Computed values

## BaAl2ZrO6 (space group No. 14), -1.2% biaxial strain in the (001) plane
rigid-ion Morse (force field) results
strain-induced change in total energy: 2.013 meV/atom
average in-plane normal stress (+ tensile, − compressive): -2.023 GPa

## SrPbGeSe4 (space group Ama2), +2.4% shear strain between [100] and [010]
DFT (r2SCAN) results
median optical excitation energy: 4.623 eV
strain-induced change in total energy: 0.563 meV/atom
shearing stress (τ): 0.261 GPa

## PdAg2Se (space group No. 63), -0.75% biaxial strain in the (001) plane
DFT (r2SCAN) results
maximum first-shell Pd–neighbour separation r_max: 2.434 Å
out-of-plane strain ε_⊥ for the (001) orientation: 1.108 %

## Rb2SCl4Br2 (space group I4/mmm)
DFT-PBEsol results
cell volume per atom: 27.9 Å^3/atom

## HfCrAl6 (space group No. 123)
DFT (LDA) results
average DOS within approximately ±0.2 eV of the Fermi level: 0.468 states/eV per atom
near-E_F spin polarization: 31.55 %
maximum site-projected spin moment: 1.357 Bohr magnetons
magneto-crystalline anisotropy energy per atom (positive values indicate an easy axis): 0.020 meV/atom
volumetric magnetocrystalline anisotropy K_mc (positive for easy axis, negative for easy plane): 0.215 MJ/m³
μ_orb of the most magnetic element: -0.009 Bohr magnetons

## KIrS2 (space group No. 164)
GAM results
C33: 105.7 GPa
C44: 28.31 GPa
Voigt-Reuss-Hill Poisson ratio ν_VRH: 0.254
longitudinal acoustic velocity (polycrystalline average): 4.510 km s⁻¹
shear sound speed (polycrystalline): 2.588 km s⁻¹
elastic-constant Debye temperature T_D: 311.8 K

## Ti2GaC MAX phase (space group P63/mmc), -3% biaxial strain in the (11-20) plane
DFT (r2SCAN) results
average DOS within approximately ±0.2 eV of the Fermi level: 0.331 states/eV per atom
strain-induced change in total energy: 28.01 meV/atom
average in-plane normal stress (+ tensile, − compressive): -11.35 GPa

## LaRuGeSi (space group P21/m)
MACE-MPA-0 (machine-learned potential) results
remark: without LO-TO splitting
top zone-centre optical mode: 397 1/cm

## B2 CuTi (space group Pm-3m)
DFT-PBEsol results
magnetic moment per atom: 0.44 μB per atom

## Fe4CoNi2 (space group No. 42), +2% biaxial strain in the (001) plane
hybrid DFT (HSE06) results
magnetic moment per atom: 2.15 μB per atom

## C10H8I2N2Pt (space group No. 15)
rVV10 results
cell volume per atom: 12.8 Å^3/atom
experiment: volume = 13.24 Å³/atom (295 K, diffraction)

## Zr2Cr2AlC3 (space group P63/mmc)
MACE-MPA-0 (machine-learned potential) results
C44: 134.0 GPa
Voigt-Reuss-Hill Poisson ratio ν_VRH: 0.245
longitudinal acoustic velocity (polycrystalline average): 7.359 km s⁻¹
shear sound speed (polycrystalline): 4.278 km s⁻¹
elastic-constant Debye temperature T_D: 613.6 K

## Mg2Sc6O (space group Fm-3m), -1.2% biaxial strain in the (001) plane
hybrid DFT (HSE06) results
average DOS within approximately ±0.2 eV of the Fermi level: 0.699 states/eV per atom
strain-induced change in total energy: 2.061 meV/atom
average in-plane normal stress (+ tensile, − compressive): -1.375 GPa

## Sr2Ti3O8 (space group No. 12)
DFT (r2SCAN) results
ΔH_f: -3.42 eV atom⁻¹

## TaVSi (space group P4/nmm)
DFT (r2SCAN) results
K_0: 218 GPa

## KLaNbTiO6 (space group No. 216)
hybrid DFT (HSE06) results
theoretical band gap: 0.00 eV

## CaNiO (space group No. 131), on the lattice of CaNiN
DFT-PBEsol results
remark: doubtful: the average over energy may be far from the value at the Fermi level itself, and can even change the other way
average DOS within approximately ±0.2 eV of the Fermi level: 0.370 states/eV per atom

## Pd2CuAuZn (space group No. 63)
PET-OMat-S (machine-learned potential) results
remark: without LO-TO splitting
top zone-centre optical mode: 218 1/cm

## La2STeH2 (space group No. 164)
DD-RSH-CAM results
theoretical minimum vertical band gap: 2.613 eV

## V6GaFe (space group Pm-3)
MACE-MPA-0 (machine-learned potential) results
longitudinal acoustic velocity (polycrystalline average): 5.605 km s⁻¹
shear sound speed (polycrystalline): 3.081 km s⁻¹
elastic-constant Debye temperature T_D: 436.2 K

## Sn4GeSe5 (space group I4)
DFT-PBEsol results
ΔH_f: -0.40 eV atom⁻¹

## CaCo5 (space group No. 191)
DFT (LDA) results
average DOS within approximately ±0.2 eV of the Fermi level: 1.669 states/eV per atom
near-E_F spin polarization: -82.16 %
maximum site-projected spin moment: 1.675 Bohr magnetons

## LaCo2SiN (space group No. 63)
DFT-PBEsol results
R at 589 nm: 52.99 %
refractive index at a wavelength of 589 nm: 2.729
extinction coefficient at 589 nm: 3.052
refractive index at a wavelength of 193 nm: 1.887
extinction coefficient at 193 nm: 1.756

## Ba4PtP (space group No. 10)
SG4 results
cell volume per atom: 45.8 Å^3/atom

## Fe2NiB (space group No. 82), +1% uniaxial strain along [001], other dimensions held
hybrid DFT (HSE06) results
average DOS within approximately ±0.4 eV of the Fermi level: 0.323 states/eV per atom
near-E_F spin polarization: -38.22 %
maximum site-projected spin moment: 3.148 Bohr magnetons

## KCaNb2O6 (space group No. 65)
DFT-PBEsol results
ΔH_f: -2.81 eV atom⁻¹

## Pt3HgIn2 (space group P4/mmm), +3% biaxial strain in the (001) plane
DFT-PBEsol results
cell volume per atom: 17.4 Å^3/atom

## Mn2ZnGa (space group No. 123)
PET-OMat-S (machine-learned potential) results
ΔH_f: -0.08 eV atom⁻¹

## SnCd4S3Se2 (space group C2/m)
hybrid DFT (HSE06) results
theoretical band gap: 0.41 eV

## C4H4Cl2 (space group No. 2), at 1.5 GPa
GW (G0W0@HSE06) results
theoretical band gap: 5.19 eV

## NiVO4 (space group No. 13)
SevenNet-l3i5 (machine-learned potential) results
cell volume per atom: 10.2 Å^3/atom

## C4N5S3 (space group No. 2), at 4 GPa
DFT (r2SCAN) results
average DOS within approximately ±0.4 eV of the Fermi level: 0.147 states/eV per atom